DFT-r2SCAN predicts that B2 FeCo (Pm-3m) has a density of 8.36 g/cm³, an energy above competing phases of -21 meV/atom, a cohesive energy of 4.90 eV/atom and a states at Fermi level of 0.32 per eV per atom. Experimentally, it has a density of 8.2 g/cm³ (wairauite).
an independent-particle absorption spectrum (r2SCAN+rVV10, shifted to HSE06's gap) predicts that ZrPdSn (F-43m, cubic) has a limiting solar efficiency of a film 30 nm thick of 7.46 %, a computed height of the onset of absorption above the band gap of 0.79 eV, a birefringence at 589 nm of 0.000 and a refractive index at 589 nm of 4.95.
r2SCAN+U predicts that CuCo2(PO4)2 (P-1) has a shear modulus of 45 GPa and a Young's modulus of 118 GPa.
Boltzmann equation in PET-MAD, on a structure that the potential relaxed and DFT didn't gives CdInSbTe (R3m) (temperature: 300) a share of the lattice thermal conductivity that is tunnelling between modes at 300 K by the Boltzmann equation in a learned potential of 1.04 %, a share of the heat-carrying phonons' scattering that is by four-phonon collisions at 300 K by the Boltzmann equation in a learned potential of 20.9 %, a free path beyond which half of the heat is carried at 300 K by the Boltzmann equation in a learned potential of 138.3 nm, a lattice thermal conductivity along a at 300 K by the Boltzmann equation in a learned potential of 6.05 W/(m K), a lattice thermal conductivity along b at 300 K by the Boltzmann equation in a learned potential of 6.05 W/(m K) and a lattice thermal conductivity along c at 300 K by the Boltzmann equation in a learned potential of 5.67 W/(m K).
perturbation theory (r2SCAN) predicts that InAlSb2 (I-42d, tetragonal) has an electronic permittivity, as AMSET was given it of 12.2.
DFT-r2SCAN gives SrLuCuSe3 (Cmcm, orthorhombic) a bulk modulus of 54 GPa.
DFT-r2SCAN predicts that Li2AuIn (F-43m) has a density of 7.96 g/cm³, an energy above competing phases of -36 meV/atom, a cohesive energy of 2.76 eV/atom and a states at Fermi level of 0.29 per eV per atom.
DFT-r2SCAN gives Mn2Pd4GaSb (R-3m) a largest atomic moment of 4.13 μB, a magnetisation of 0.83 T, a size of the spin polarisation at Fermi level of 20 % and a lead of parallel spins over the best other order of 35 meV per magnetic atom.
r2SCAN+U gives CaCrO3 (Pnma, orthorhombic) a net magnetic moment of 0.0 μB per atom.
r2SCAN+U predicts that UMoO5 (Pcca, orthorhombic) has a net magnetic moment of 0.0 μB per atom.
r2SCAN, for the best-conducting or the mean polarisation gives TiNiZn3 (P4/nmm) (remark: above a zero of ε1 at 0.95 eV that is too damped to count) an energy of the lowest plasmon for the best-conducting or the mean polarisation of 14.16 eV.
DFT-r2SCAN gives L21 Co2FeGe a shear modulus of 103 GPa and a Young's modulus of 265 GPa.
DFT-r2SCAN predicts that the NdPd2Sn2 (201) surface (P4/nmm, tetragonal) has a surface energy of 1.1 J/m².
DFT-r2SCAN gives the V3Sn (210) surface (Pm-3n, cubic) a work function of 4.3 eV.
DFT-r2SCAN gives the K3EuV2O8 (100) surface (P2_1/m, monoclinic) an ionization potential of 4.8 eV.
PBE0 predicts that Ag7Zr6F31 (R-3, rhombohedral) has a net magnetic moment of 0.0 μB per atom.
r2SCAN+rVV10 predicts that HfAsTe (Immm) has a volume of 22 Å³ per atom.
r2SCANh predicts that BaSr3Zr4O12 (I4mm, tetragonal) (remark: without LO-TO splitting) has a highest zone-center phonon frequency of 796 cm⁻¹.
fully quasi-harmonic phonons in HSE06 (with r2SCAN's k-mesh correction) gives monoclinic AlNbO4 a mean linear thermal expansion at 300 K in the full quasi-harmonic approximation by HSE06 of 3.6 10⁻⁶/K.
r2SCAN with independent particles and HSEsol's gap predicts that CuCd2GaTe4 (I-42m, tetragonal) (gap: own, wavelength: 589, thickness: 500) has a spread of the onset of absorption between polarisations of 0.01 eV, an absorption coefficient at 589 nm of 6.92 per μm, a limiting solar efficiency of a film 500 nm thick of 31.7 % and an electronic permittivity by independent particles of 8.57.
DFT-r2SCAN gives Pd2As (Cmc2_1, orthorhombic) a volume of 16 Å³ per atom. Measurements on Pd2As (Cmc21) find a volume of 14.98 Å³/atom (diffraction).
r2SCAN, for the best-conducting or the mean polarisation gives Sc3InO (Pm-3m, cubic) (remark: above a zero of ε1 at 0.59 eV that is too damped to count) an energy of the lowest plasmon for the best-conducting or the mean polarisation of 13.14 eV.
DFT-r2SCAN predicts that Ba3Al10TiO20 (C2/m) has a volume of 12 Å³ per atom.
r2SCAN+rVV10 gives Cu2GeTe2S (Imm2, orthorhombic) (remark: without scattering by electrons; metallic, and in good metals electrons carry most of the heat; the lattice part leaves out scattering by electrons, so may be too high) a lattice thermal conductivity along a at 300 K by the Boltzmann equation in r2SCAN of 3.42 W/(m K), a lattice thermal conductivity along b at 300 K by the Boltzmann equation in r2SCAN of 4.23 W/(m K), a lattice thermal conductivity along c at 300 K by the Boltzmann equation in r2SCAN of 3.83 W/(m K), a mean lattice thermal conductivity with one isotope of each element at 300 K by the Boltzmann equation in r2SCAN of 3.88 W/(m K) and a lattice thermal conductivity in its best direction at 300 K by the Boltzmann equation in r2SCAN of 4.23 W/(m K).
DFT-HSE06 predicts that Ba3WO6 (Fm-3m, cubic) has a formation energy of -2.6 eV per atom.
DFT-r2SCAN gives Hf4CO (P2_1/c, monoclinic) a density of 13.07 g/cm³, an energy above competing phases of 62 meV/atom, a cohesive energy of 7.28 eV/atom and a states at Fermi level of 0.31 per eV per atom.
DFT-HSE06 gives LaTaN3 (P2_1/c, monoclinic) a computed least direct gap of 1.54 eV.
r2SCAN+rVV10 predicts that Sc5Se6 (C2/m, monoclinic) has a formation energy of -2.0 eV per atom.
HSE06 with independent particles gives La2PtO4 (Cmce) an electronic permittivity by independent particles on HSE06's bands of 5.04 and an absorption coefficient at 193 nm on HSE06's bands of 55.45 per μm.
DFT-r2SCAN predicts that BaZn (Pnma) has a formation energy of -0.2 eV per atom.
rev-vdW-DF2 gives YZnSn (P6_3/mmc, hexagonal) a density of 6.60 g/cm³, an energy above competing phases of -46 meV/atom and a states at Fermi level of 0.18 per eV per atom.
DFT-PBEsol predicts that Hf2Si (I4/mcm) has a resistivity at 300 K of a square wire 8 nm wide of 20.8 μΩ cm.